At the DFT-HSE06 level, ordered Mg₀.₂₅Zn₀.₇₅O (P3m1, No. 156) (uniaxial strain ∥ [0001]: +2.25%, transverse dimensions constant) shows a calculated band gap of 2.8 eV. Experimentally, Mg0.25Zn0.75O (alloy, wurtzite, P63mc) has a band gap of 3.8 eV (film, 300 K, optical absorption).
At the MN15 level, GaAuMg₂Se₄ (I4̄2m, No. 121) (at 8 GPa) shows a calculated band gap of 3.7 eV.
At the DFT-HSE06 level, CdAs₂ (I4₁22, No. 98) ([110] axis strained uniaxially by -1.6%) shows a calculated band gap of 0.8 eV. When unstrained CdAs2 (I4122) is measured, the band gap is 1.0 eV (approximate value, crystalline).
At the vdW-DF-C09 level, ordered WS₁.₅Se₀.₅ (Pm, No. 6) shows a calculated band gap of 0.9 eV.
At the r2SCAN+D3(BJ) level, ZrSeTe (P3m1, No. 156) shows a calculated band gap of 0.0 eV.
At the HISS level, ZnNiLu₂ (Amm2, No. 38) shows a calculated band gap of 0.0 eV.
According to DFT-HSE06, wurtzite AlN (P63mc) (-2.4% biaxial strain in the (10-10) plane) has a calculated band gap of 5.8 eV. Experimentally, unstrained AlN (2H, P63mc) has a band gap of 6.2 eV (300 K).
At the LDA (VWN) level, Mg2SnSiN4 (I-42m) (at 8 GPa) shows a calculated band gap of 1.6 eV.